BiSbSe$_{2}$Te, sheet, parallel bilayer, Se-on-Sb stacking by LDA -> ionization potential 5.5 eV
Cu$_{2}$ScAlO$_{4}$ (P-3m1), superlattice period 1 + 1 by PW91 (remark: doubtful) -> hole conductivity effective mass (directional harmonic mean) 1.349 m_e
Bi$_{2}$SSe$_{2}$, sheet, parallel bilayer, Se-on-S stacking by LDA (VWN) -> calculated E$_{g}$ (direct) 0.487 eV
SbBiSeTe2, sheet by r2SCAN+rVV10 (remark: doubtful) -> E$_{vac}$ − E$_{CBM}$ 4.4 eV
titanium diselenide (TiSe$_{2}$), sheet, bilayer, one layer rotated by 180°, Se directly above Ti by PBE -> ionization potential 5.9 eV
VPO$_{3}$, sheet by PBE (remark: doubtful: a missing or small moment may come from starting with too little spin, or none) -> ionization potential 5.0 eV
Ta$_{2}$SiS$_{2}$, sheet, parallel bilayer, S-on-Ta stacking by PBE+D3(BJ) -> interlayer binding energy E$_{b}$ of the two sheets 0.522 J/m2
AlGaPAs (Pmm2), superlattice period 1 + 1 by PBEsol -> CBM effective mass 0.31 m_e
hexagonal yttrium oxide (P-3m1) by PET-MAD-S 1.6 (machine-learned potential) -> atomic volume 14 Å3/atom [measured: Y2O3 (Ia-3): volume 14.81 Å³/atom (diffraction)]
SrBaHfSnO$_{6}$ (P4mm), superlattice period 1 + 1 by MS2 -> CBM effective mass 0.33 m_e
Ba$_{2}$AgAuBi$_{2}$ (P-3m1), superlattice period 2 + 2 by RPBE -> calculated electronic band gap 0.0 eV
hcp Al (P63/mmc) by PBEsol -> ρλ along the c-axis 4.351 10⁻¹⁶ Ω m²
Ga$_{4}$P$_{2}$SbAs (Pm), superlattice period 2 + 2 by PET-OMAD-S (machine-learned potential) -> formation energy per atom -0.3 eV per atom
zinc thioaluminate (ZnAl$_{2}$S$_{4}$), sheet, 2L, θ = 180°, S atop S by vdW-DF-cx -> near-Fermi-level density of states (DOS, window half-width ≈ 0.2 eV) 0.133 states/eV per atom
NiVPt (P4/nmm), 1 + 1 superlattice by LAK -> net magnetic moment μ 0.4 μB per atom
Sr$_{2}$Ca$_{2}$As$_{2}$O (I4/mmm), superlattice period 1 + 1 by mBJ -> calculated electronic band gap 1.9 eV